Simulation summary

Compound & Space group & Case & Functional & Remark & Highest optical phonon frequency at Γ [cm⁻¹] & observed \\
\hline
SnZnP2 & No. 115 & - & GGA-PBEsol & without LO-TO splitting & 330 & - \\
ZnO & - & - & r²SCAN & without LO-TO splitting & 544 & highest zone-centre phonon = 551.7 cm⁻¹ (single crystal, 10 K, inelastic neutron scattering) \\
Co2C & No. 58 & - & MACE-MPA-0 (machine-learned potential) & without LO-TO splitting & 501 & - \\
stishovite (SiO2) & No. 136 & - & PET-OMAD-S (machine-learned potential) & without LO-TO splitting & 911 & highest zone-centre phonon = 967 cm⁻¹ (rutile (stishovite), Raman scattering) \\
Ru3NbTa & No. 63 & - & HSE & without LO-TO splitting & 292 & - \\
ordered Sr0.5Ca0.5O & No. 141 & - & r2SCAN+D3(BJ)-ATM & without LO-TO splitting & 361 & - \\
L12 Pd3Sn & Pm-3m & -1.5% biaxial strain in the (111) plane & GGA-PBEsol & without LO-TO splitting & 223 & - \\
Al4Ga3P7 & No. 160 & - & r²SCAN & without LO-TO splitting & 481 & - \\
InAlGa2As3Sb & No. 8 & - & PET-OMat-S (machine-learned potential) & without LO-TO splitting & 336 & - \\
RhMn2B2 & No. 65 & +3% [010]/[001] shear strain & SevenNet-0 (machine-learned potential) & without LO-TO splitting & 606 & - \\
AlInCdSe3Te & No. 1 & - & GGA-PBEsol & without LO-TO splitting & 355 & - \\
VLa2CdO6 & No. 148 & - & GGA-PBEsol & without LO-TO splitting & 673 & - \\
Ag3Zn & No. 221 & - & HSEsol & without LO-TO splitting & 175 & - \\
Hf3CO2 & No. 71 & (001)-plane biaxial strain: +1% & CHGNet 0.3.0 (machine-learned potential) & without LO-TO splitting & 598 & - \\
Ta2AlC MAX phase & P63/mmc & - & SevenNet-0 (machine-learned potential) & without LO-TO splitting & 599 & - \\
Zn2Al2Ba & No. 139 & - & r²SCAN & without LO-TO splitting & 223 & - \\